Calculated properties

## trigonal NbWSSe3 in P3m1, trigonal, at 8 GPa
r2SCAN+D3(BJ) results
lattice constant a: 3.259 Å
lattice constant c: 11.98 Å
density: 8.217 g/cm³
mean distance to the nearest neighbour: 2.491 Å
shortest distance from S to its first shell of neighbours: 2.403 Å
longest distance from S to its first shell of neighbours: 2.403 Å

## orthorhombic Ca2Ga3 intermetallic in Immm, orthorhombic
MACE-MPA-0 (machine-learned potential) results
volume: 23.4 Å³/atom

## cubic ordered Mg0.25Cd0.75O in P-43m, cubic, +1.5% uniaxial strain along [110]
r2SCAN results
energy relative to the unstrained cell: 0.639 meV/atom
uniaxial stress, positive in tension: 0.897 GPa

## tetragonal KMg4PAs2 in P4/mmm, tetragonal
PET-MAD-S 1.6+D3(BJ) (machine-learned potential) results
volume: 24.0 Å³/atom

## TaHfMo2P4 in Amm2
PET-OMat-S (machine-learned potential) results
energy of formation: -0.81 eV/atom

## L12 AuAg3 in Pm-3m
PBEsol results
remark: doubtful
density of states within about 0.2 eV of the Fermi level: 0.307 states/eV per atom
mean Fermi velocity: 10.70 10⁵ m/s

## Sc2InN3 in P-3m1, at 8 GPa
GW (G0W0@PBE) results
calculated band gap: 2.04 eV

## Cr3Si-type Nb3Rh
optPBE-vdW results
volume: 17.3 Å³/atom
experiment: volume 16.73 Å³/atom (diffraction)

## Zr2VCN in C2
r2SCAN results
volume: 13.2 Å³/atom

## Pb4S2SeTe in I-4m2
HISS results
calculated smallest direct gap: 0.592 eV
hole mass (harmonic mean over directions): 0.113 m_e

## cubic AgZnIn intermetallic in F-43m, cubic
PET-OMAD-S (machine-learned potential) results
energy of formation: 0.07 eV/atom

## Ta2Nb2Au in C2/m
HSE06 results
calculated band gap: 0.00 eV

## monoclinic CrPt2Ni2 intermetallic in C2/m, monoclinic
SevenNet-0 (machine-learned potential) results
remark: not the ground state
bulk modulus: 223 GPa

## tetragonal Hf5In intermetallic in P4/mmm, tetragonal
LDA results
volume: 20.6 Å³/atom

## cubic MgYIr4 intermetallic in F-43m, cubic
HSE12s results
density of states within about 0.2 eV of the Fermi level: 0.700 states/eV per atom

## tetragonal KNaSn2Bi2 intermetallic in P4mm, tetragonal
PBEsol results
bulk modulus: 20 GPa